aluminum gallium phosphide (Al$_{3}$GaP$_{4}$) (P$\bar{4}$3m)
functional: GFN1-xTB (tight binding)
mixing energy relative to AlP and GaP in the F$\bar{4}$3m structure: -35.37 meV atom⁻¹

BeTe (F-43m), +1% uniaxial strain along [111]
functional: DFT-PBEsol
calculated smallest direct gap: 3.458 eV
measured: unstrained BeTe (F-43m): smallest direct gap 4.1 eV (298 K)

CdCl2 (R-3m), +2.4% uniaxial strain along [11-20]
functional: PBE+D3(BJ)
average volume per atom: 25 Å³/atom
measured: unstrained CdCl2 (R-3m): volume 24.94 Å³/atom (diffraction)

NbCoSn (F-43m)
functional: PET-OMat-S (machine-learned potential)
average volume per atom: 18 Å³/atom
measured: volume 17.53 Å³/atom (diffraction)

rutile-type osmium dioxide
functional: PET-OMAD-S (machine-learned potential)
VRH shear modulus G: 83.11 GPa
Hill-averaged Young's modulus: 227.5 GPa
elastic stiffness c11: 307.9 GPa
elastic stiffness c12: 280.4 GPa
elastic stiffness c13: 217.9 GPa
elastic stiffness c33: 618.5 GPa

niobium metal, at 3 GPa
functional: DFT-PBEsol
electronic DOS in a window of about ±0.2 eV centered on the Fermi energy: 1.467 states/eV per atom
average electron speed at the Fermi level: 5.787 10⁵ m/s

LiPd2Sn (Fm-3m)
functional: DFT (LDA)
bulk modulus K: 139 GPa

ScAu (Pm-3m)
functional: PET-MAD-S 1.6 (machine-learned potential)
average volume per atom: 20 Å³/atom
measured: volume 19.14 Å³/atom (diffraction)